DFT results

crystal & space group & case & functional & result & experiment \\
\hline
SrRhIrGe$_{2}$ & #119 & +1% biaxial strain in the (110) plane & DFT-HSE06 & computed band gap 0.0 eV & - \\
NaInGa$_{4}$Se$_{8}$ & #111 & - & DFT-r2SCAN & energy of formation -0.8 eV per atom & - \\
Zn2PbSe4 & I-4 & - & mBJ & mean electron mass 0.17 electron masses & - \\
CrPd$_{5}$Te & #123 & - & MVS & net moment 0.0 μB per atom & - \\
CaRuN$_{3}$ & #63 & - & DFT-r2SCAN & volume 14 Å³ per atom & - \\
HFeOSe & #6 & -2% biaxial strain in the (010) plane & DFT-PBEsol & net moment 0.0 μB per atom & - \\
Au2CdGeTe4 & I-42m & - & DFT-PBEsol & volume 31 Å³ per atom & - \\
CuWO$_{3}$F$_{2}$ & #11 & at 8 GPa & DFT-HSE06 & largest spin moment on one atom 0.805 μB & - \\
MnAl$_{6}$ & #63 & +2.4% shear strain between [001] and [100] & HISS & computed band gap 0.0 eV & unstrained MnAl6 (Cmcm): band gap = 0 eV (metallic, no gap) \\
ordered Pb$_{2}$Cu$_{2}$Te$_{0.5}$S$_{0.5}$Se$_{2}$ & #2 & +2.4% biaxial strain in the (100) plane, other dimensions held & DFT-r2SCAN & energy relative to the unstrained cell 7.346 meV/atom; mean in-plane stress, positive in tension 2.064 GPa & - \\
CaGa$_{4}$O$_{7}$ & #15 & +0.8% uniaxial strain along [100] & GFN1-xTB (tight binding) & volume 13 Å³ per atom & unstrained CaGa4O7 (C2/c): volume = 13.36 Å³/atom (diffraction) \\
ScP & P63/mmc & started as NiAs type & DFT-HSE06 & computed band gap 0.0 eV & ScP (Fm-3m): band gap = 1.1 eV (p to d gap) \\
Nb5MnRh4 & P4/mmm & - & PET-OMat-S (machine-learned potential) & volume 16 Å³ per atom & - \\
CaMgSb$_{2}$ & #139 & - & DFT-PBEsol & bulk modulus 40 GPa & - \\
CaMgAuSi$_{2}$ & #119 & - & r2SCAN-L & volume 19 Å³ per atom & - \\
ZrSi$_{5}$C$_{3}$Ge$_{3}$ & #156 & - & DFT-PBEsol & energy of formation 0.2 eV per atom & - \\
Y$_{3}$GaO$_{6}$ & #36 & +0.8% uniaxial strain along [100] & DFT-r2SCAN & volume 13 Å³ per atom & - \\
Pb4SnS3Se2 & I4/mmm & -2% uniaxial strain along [110] & DFT-r2SCAN & energy relative to the unstrained cell 5.035 meV/atom; uniaxial stress, positive in tension -2.999 GPa & - \\
B2 CuTi & Pm-3m & - & PET-OMat-S (machine-learned potential) & volume 15 Å³ per atom & CuTi (P4/mmm): volume = 14.08 Å³/atom (diffraction) \\
PtAuO$_{2}$ & #10 & -2% uniaxial strain along [001] & TM & computed band gap 0.0 eV & - \\
Sr$_{4}$Cd$_{3}$Ga & #25 & - & DFT-r2SCAN & bulk modulus 27 GPa & - \\
ordered K$_{2}$Cd$_{0.5}$Zn$_{0.5}$Sn & #12 & C2/m order with 33% unlike pairs & PET-OMAD-S (machine-learned potential) & energy of formation -0.2 eV per atom & - \\
BaAuCdGe$_{2}$ & #119 & - & SevenNet-0 (machine-learned potential) & energy of formation -0.5 eV per atom & - \\
Ti$_{2}$SiMoC$_{4}$ & #156 & - & DFT-PBEsol & bulk modulus 197 GPa & - \\
Hf11Ru & Immm & -3.6% biaxial strain in the (010) plane & DFT-r2SCAN & lattice constant a 4.604 Å; lattice constant b 7.792 Å; lattice constant c 13.94 Å; density 13.71 g/cm³; mean distance to the nearest neighbour 2.862 Å; shortest distance from Ru to its first shell of neighbours 2.717 Å & - \\
Np & P4/nmm & +3% biaxial strain in the (001) plane & DFT (LDA) & computed band gap 0.0 eV & unstrained Np (β, P4/nmm): band gap = 0 eV (metallic, no gap) \\
In$_{5}$AlP$_{4}$As$_{2}$ & #156 & - & GFN1-xTB (tight binding) & volume 26 Å³ per atom & - \\
TiGeO$_{4}$ & #82 & - & MACE-MPA-0 (machine-learned potential) & volume 21 Å³ per atom & - \\
TiMn2Pt & P4/mmm & spins 90° spiral & vdW-DF-cx & net moment 0.0 μB per atom & - \\
Cu$_{2}$CdO$_{4}$ & #88 & +1.5% biaxial strain in the (001) plane & DFT-PBEsol & computed smallest direct gap 0.408 eV & - \\
BaZrPI & R3m & - & MACE-MPA-0 (machine-learned potential) & shear modulus (Hill average) 18.48 GPa; Young's modulus (Hill average) 46.97 GPa; elastic constant C11 56.11 GPa; elastic constant C12 16.58 GPa; elastic constant C13 25.41 GPa; elastic constant C33 63.16 GPa & - \\
In$_{2}$BPAs$_{2}$ & #44 & - & DFT-PBEsol & energy of formation 0.1 eV per atom & - \\